ordered Al0.25In0.75N (space group P-43m, No. 215), Cd_Al, 1 in 4 / r2SCAN meta-GGA / calculated largest gap near E_F: 0.535 eV / calculated E_LUMO − E_HOMO: 0.000 eV
GaInO6Sc2 (space group R3, No. 146), Zn_Ga, 1 in 4 / PBE0 / calculated largest gap near E_F: 4.481 eV / calculated E_LUMO − E_HOMO: 0.000 eV / total magnetic moment per cell: 1 Bohr magnetons / maximum local spin moment: 0.130 Bohr magnetons
LiZnSb (space group F-43m), Sn substituting for Sb, 1 in 8 / mBJ / calculated largest gap near E_F: 1.164 eV / calculated E_LUMO − E_HOMO: 0.000 eV
Sb2Se2Te, neutral v_Se (3-fold site) in a sheet, under +1.5% of biaxial strain in its plane, 35-atom cell / DFT (PBE) / calculated largest gap near E_F: 0.488 eV / calculated E_LUMO − E_HOMO: 0.156 eV
MoS3SeW (space group R3m, No. 160), Sb_Se, under -1.5% of biaxial strain in the (0001) plane (on the ordered crystal's own axes), 1 in 4 / HSE06 hybrid DFT / calculated largest gap near E_F: 0.981 eV / calculated E_LUMO − E_HOMO: 0.000 eV
hexagonal diamond Si (space group P63/mmc), Ga substituting for Si, 6.25% Ga / TPSS / calculated largest gap near E_F: 0.254 eV / calculated E_LUMO − E_HOMO: 0.000 eV; vs measured: undoped Si (4H, P63/mmc): optical gap 1.2 eV (single crystal)
Se (space group P3_121, No. 152), neutral Cu_i, 27-atom cell / DFT-LDA / calculated largest gap near E_F: 0.212 eV / calculated E_LUMO − E_HOMO: 0.000 eV; vs measured: undoped Se (P3121): band gap 1.74 eV
pyrochlore Ge2In2O7, Pb_In, 1 in 8 / AM05 / calculated largest gap near E_F: 0.635 eV / calculated E_LUMO − E_HOMO: 0.000 eV; vs measured: undoped Ge2In2O7 (C2/m): band gap 4.43 eV
ordered WS0.5Se1.5 (space group P3m1, No. 156), neutral v_Se (site 1 of 3), 24-atom cell / mBJ / calculated largest gap near E_F: 0.731 eV / calculated E_LUMO − E_HOMO: 0.731 eV
CdCr2S4 (space group I41/amd), Fe substituting for Cd, 1 in 4 / r2SCAN meta-GGA (remark: doubtful: the run may have ended in a false, metastable or unconverged electronic or spin state) / calculated largest gap near E_F: 0.626 eV / calculated E_LUMO − E_HOMO: 0.000 eV; vs measured: undoped CdCr2S4 (spinel, Fd-3m): optical gap 1.6 eV (300 K, approximate)
Al4In2NP5 (space group P1, No. 1) / r2SCANh / calculated largest gap near E_F: 0.805 eV / calculated E_LUMO − E_HOMO: 0.805 eV
Al2N3Sc (space group Immm, No. 71), neutral Sc_Al, 30-atom cell / HSE06 hybrid DFT / calculated largest gap near E_F: 2.320 eV / calculated E_LUMO − E_HOMO: 2.320 eV
half-Heusler NiSbSc, neutral v_Sb, 48-atom cell / DFT (PBE) (remark: doubtful: the moment doesn't fit the electron count, so bands are partly filled on this k-mesh) / calculated largest gap near E_F: 0.246 eV / calculated E_LUMO − E_HOMO: 0.000 eV; vs measured: undoped NiSbSc (F-43m): band gap 0.38 eV (Arrhenius fit of resistivity)
HNa (space group I4/mmm, No. 139), under +1% of biaxial strain in the (001) plane / HSE06@PBE / calculated largest gap near E_F: 4.769 eV / calculated E_LUMO − E_HOMO: 4.769 eV
Li8O6Pb (space group R-3, No. 148), neutral Li_i, 30-atom cell / vdW-DF-cx / calculated largest gap near E_F: 2.976 eV / calculated E_LUMO − E_HOMO: 0.000 eV
MgZnO2 (space group C2/m) / HSE06@PBE / calculated largest gap near E_F: 3.788 eV / calculated E_LUMO − E_HOMO: 3.788 eV; vs measured: Mg0.5Zn0.5O (alloy): band gap 4.5 eV (film)
F6LuY (space group P2/m, No. 10) / HSE06@PBE / calculated largest gap near E_F: 9.836 eV / calculated E_LUMO − E_HOMO: 9.836 eV
Cd2GeS8SiZn2 (space group C2/m, No. 12), Sb_Ge, 1 in 4 / HSE06 hybrid DFT (remark: doubtful) / calculated largest gap near E_F: 0.530 eV / total magnetic moment per cell: 1 Bohr magnetons
AlInN4Sc2 (space group Pmm2, No. 25) / mBJ / calculated largest gap near E_F: 2.068 eV / calculated E_LUMO − E_HOMO: 2.068 eV
4H-SiC (space group P63mc), B substituting for Si (site 1 of 2), 25% B / DFT (PBE) / calculated largest gap near E_F: 0.530 eV / calculated E_LUMO − E_HOMO: 0.000 eV; vs measured: undoped SiC (4H, P63mc): band gap 3.26 eV (below 5 K)
MgCd2ZnTe4 (space group P1), neutral Cd-on-Mg antisite, 32-atom cell / PBE0@PBE / calculated largest gap near E_F: 2.381 eV / calculated E_LUMO − E_HOMO: 2.381 eV
ordered AlP0.6As0.4 (space group I-4m2, No. 119), Zn_Al (next to 4 As), 1 in 25 / r2SCAN+D3(BJ) / calculated largest gap near E_F: 1.647 eV / calculated E_LUMO − E_HOMO: 0.000 eV
HfZrS4 (space group P-3m1), Se substituting for S (next to 3 Hf), 1 in 16 / DFT-LDA / calculated largest gap near E_F: 0.711 eV / calculated E_LUMO − E_HOMO: 0.711 eV
Al4CdO8Zn (space group F-43m, No. 216), neutral v_O (next to 3 Al and 1 Cd), 28-atom cell / HSE06@PBE / calculated largest gap near E_F: 2.743 eV / calculated E_LUMO − E_HOMO: 2.743 eV
ordered Mg0.5Cd0.5Se (space group R3m, No. 160), neutral v_Se (next to 3 Cd and 1 Mg), 28-atom cell / HSE06@PBE / calculated largest gap near E_F: 2.347 eV / calculated E_LUMO − E_HOMO: 2.347 eV
ordered Mg0.5Hg0.5S (space group R3m, No. 160), Cl_S (next to 1 Hg and 3 Mg), 1 in 14 / DFT (PBE) / calculated largest gap near E_F: 0.554 eV / calculated E_LUMO − E_HOMO: 0.000 eV
AlIn5N6 (space group P3m1, No. 156), neutral Al_In (site 2 of 5), 36-atom cell / PBEsol0 / calculated largest gap near E_F: 1.873 eV / calculated E_LUMO − E_HOMO: 1.873 eV
BaGeO6SrZr (space group F-43m, No. 216), K_Ba, 1 in 4 / DFT (PBEsol) / calculated largest gap near E_F: 4.202 eV / calculated E_LUMO − E_HOMO: 0.000 eV
Li2CdZnF6 (space group R3) / mBJ / calculated largest gap near E_F: 6.927 eV / calculated E_LUMO − E_HOMO: 6.927 eV
Al3Ga3In2N8 (space group Pm, No. 6) / DFT (PBEsol) / calculated largest gap near E_F: 1.438 eV / calculated E_LUMO − E_HOMO: 1.438 eV
ordered Hf0.25Zr0.75O2 (space group I-42m, No. 121) / PBE0 / calculated largest gap near E_F: 6.584 eV / calculated E_LUMO − E_HOMO: 6.584 eV
chalcopyrite AgGaS2 (space group I-42d), Se substituting for S, 1 in 16 / r2SCAN+D4 / calculated largest gap near E_F: 1.522 eV / calculated E_LUMO − E_HOMO: 1.522 eV; vs measured: undoped AgGaS2 (I-42d): band gap 2.73 eV (direct)